{"compound": "TaMoW2 intermetallic", "space_group": "Fm-3m", "method": "PBEsol+DMFT", "largest local d moment surviving at long times in the paramagnet [μB]": 0.044, "largest instantaneous d-electron local moment [μB]": 1.730, "m*/m_band": 1.022}
{"compound": "Y3Ru2Cu intermetallic", "space_group": "P4/mmm", "method": "r2SCAN+rVV10", "atomic volume [Å^3/atom]": 19.8}
{"compound": "VTi2SiC4", "space_group": "P3m1", "system": "-0.5% axial strain in the [11-20] direction", "method": "r2SCAN+rVV10", "density of states within about 0.2 eV of the Fermi energy [states/eV per atom]": 0.316}
{"compound": "ordered Sc0.25Ga0.25Al0.5N", "space_group": "Cm", "system": "-1% axial strain in the [001] direction", "method": "SevenNet-l3i5+D3(BJ) (machine-learned potential)", "total energy per atom referenced to zero strain [meV atom⁻¹]": 0.732, "axial stress under uniaxial loading (tensile positive) [GPa]": -2.008}
{"compound": "TaPt6Si4", "space_group": "P-6m2", "method": "mBEEF", "density of states within about 0.4 eV of the Fermi energy [states/eV per atom]": 0.414}
{"compound": "ZrMoN", "space_group": "P4/nmm", "method": "r2SCAN", "minimum optical phonon frequency ω_min at the Γ point (imaginary modes negative) [cm⁻¹]": 137.8}
{"compound": "AuCu4 intermetallic", "space_group": "I4/m", "method": "r2SCAN+SOC", "density of states within about 0.2 eV of the Fermi energy [states/eV per atom]": 0.285}
{"compound": "Sb2O2S", "space_group": "Pnnm", "method": "r2SCAN", "atomic volume [Å^3/atom]": 17.4}
{"compound": "Sr2Au4ZnAgAl4", "space_group": "C2/m", "method": "WC", "density of states within about 0.4 eV of the Fermi energy [states/eV per atom]": 0.348}
{"compound": "lanthanum oxide LaO2", "space_group": "C2/m", "method": "PBEsol", "atomic volume [Å^3/atom]": 15.1}
{"compound": "ordered Hg0.6Zn0.4Se", "space_group": "R3m", "method": "PBEsol", "arithmetic mean of the Voigt and Reuss shear moduli [GPa]": 17.72, "isotropic Young's modulus in the Voigt–Reuss–Hill (VRH) scheme [GPa]": 48.02, "second-order elastic constant C11 [GPa]": 79.63, "second-order elastic constant C12 [GPa]": 40.17, "second-order elastic constant C13 [GPa]": 39.95, "second-order elastic constant C33 [GPa]": 98.35}
{"compound": "TaGa3 intermetallic", "space_group": "Fmmm", "method": "PBEsol", "remark": "doubtful: it relaxed to a cell whose proportions differ from the given one's by over 8%", "atomic volume [Å^3/atom]": 15.4, "expt.": "TaGa3 (I4/mmm): volume 16.05 Å³/atom (diffraction)"}
{"compound": "Hf3Ge3N8", "space_group": "R-3m", "system": "+3% (11-20) biaxial strain, out-of-plane dimension fixed", "method": "PBEsol", "minimum optical phonon frequency ω_min at the Γ point (imaginary modes negative) [cm⁻¹]": 44.28, "one-third of the trace of the high-frequency dielectric tensor": 9.102, "long-wavelength index of refraction (isotropic average)": 3.017}
{"compound": "TlBiSTe", "space_group": "R3m", "method": "HSE06", "calculated minimum direct band gap [eV]": 0.989}
{"compound": "15R-SiC", "system": "under 10 GPa", "method": "r2SCAN", "calculated minimum direct band gap [eV]": 3.701, "expt.": "SiC (3C, F-43m) at ambient pressure: smallest direct gap 6.0 eV (298 K)"}
{"compound": "copper gallium oxide CuGaO2", "space_group": "I-42d", "method": "r2SCAN", "density [g/cm3]": 5.806, "mean nearest-neighbor separation [Å]": 1.922, "length of lattice vector a [Å]": 4.655, "lattice parameter c [Å]": 8.727, "shortest Cu–X distance (X any atom) [Å]": 2.100, "expt.": "CuGaO2 (R-3m): density 6.034 g/cm³ (X-ray)"}
{"compound": "ordered Sn0.125Ge0.875", "space_group": "Pmm2", "method": "PET-OMat-S (machine-learned potential)", "ΔH_f [eV atom⁻¹]": 0.02}
{"compound": "CaAl2Te2Se2", "space_group": "Pnc2", "method": "HSE06", "calculated electronic band gap [eV]": 2.73}
{"compound": "MgCu2SnTe3Se", "space_group": "Cm", "method": "SCAN", "remark": "doubtful: it includes the strain energy of another functional's geometry", "ΔH_f [eV atom⁻¹]": -0.38}
{"compound": "CoPt8", "space_group": "I4/mmm", "method": "PBEsol", "second-order elastic constant C13 [GPa]": 234.0, "second-order elastic constant C33 [GPa]": 369.9, "second-order elastic constant C44 [GPa]": 119.7, "maximum spin magnetic moment on a single atom [μB]": 2.112, "polycrystalline Poisson's ratio ν (Hill average)": 0.346, "speed of sound (longitudinal, polycrystalline) [km/s]": 4.462}
{"compound": "zirconium tin oxide ZrSnO4", "space_group": "I-4m2", "system": "biaxially strained by +2.4% in the (001) plane", "method": "PET-OMat-S (machine-learned potential)", "total energy per atom referenced to zero strain [meV atom⁻¹]": 11.34, "average in-plane normal stress (+ tensile, − compressive) [GPa]": 5.161}
{"compound": "In4Ga2P3As3", "space_group": "P3m1", "method": "PBEsol", "incompressibility [GPa]": 64}
{"compound": "ordered Zn0.5Mg0.5Se0.25Te0.75", "space_group": "R3m", "system": "at the lattice parameters of Cd2Mg2SeTe3", "method": "DD-RSH-CAM", "calculated minimum direct band gap [eV]": 2.466}
{"compound": "Ti6AlSn intermetallic", "space_group": "P4/mmm", "method": "PET-OMAD-S (machine-learned potential)", "incompressibility [GPa]": 106}
{"compound": "zinc niobium fluoride ZnNbF6", "space_group": "P312", "system": "biaxially strained by +1.6% in the (0001) plane", "method": "PBEsol", "calculated electronic band gap [eV]": 0.00}
{"compound": "CuGa3As2Te2", "space_group": "P-4m2", "system": "biaxially strained by +0.5% in the (110) plane", "method": "HISS", "calculated electronic band gap [eV]": 1.27}
{"compound": "magnesium lutetium nickel phosphide MgLuNi2P2", "space_group": "P-3m1", "method": "r2SCAN", "intrinsic resistivity at 300 K [uOhm cm]": 16.4}
{"compound": "sodium scandium osmium hydride NaScOsH6", "space_group": "F-43m", "system": "under 8 GPa", "method": "LDA", "minimum optical phonon frequency ω_min at the Γ point (imaginary modes negative) [cm⁻¹]": 220.6}
{"compound": "TiRhPtAl", "space_group": "I-4m2", "method": "HSE06", "remark": "without LO-TO splitting", "maximum zone-center phonon frequency (no LO-TO splitting) [cm⁻¹]": 342}
{"compound": "TaZnGaAl intermetallic", "space_group": "I-4m2", "method": "PBEsol+SOC", "density of states within about 0.2 eV of the Fermi energy [states/eV per atom]": 0.332, "⟨v_F⟩ [10⁵ m/s]": 5.506}
{"compound": "ordered Ba0.5Ca0.5As", "space_group": "P-6m2", "method": "optB88-vdW", "arithmetic mean of the Voigt and Reuss shear moduli [GPa]": 23.89, "isotropic Young's modulus in the Voigt–Reuss–Hill (VRH) scheme [GPa]": 60.12, "second-order elastic constant C11 [GPa]": 71.56, "second-order elastic constant C12 [GPa]": 32.02, "second-order elastic constant C13 [GPa]": 22.37, "second-order elastic constant C33 [GPa]": 76.62}
{"compound": "Co3Zn intermetallic", "space_group": "P-6m2", "method": "r2SCAN+rVV10", "calculated electronic band gap [eV]": 0.00}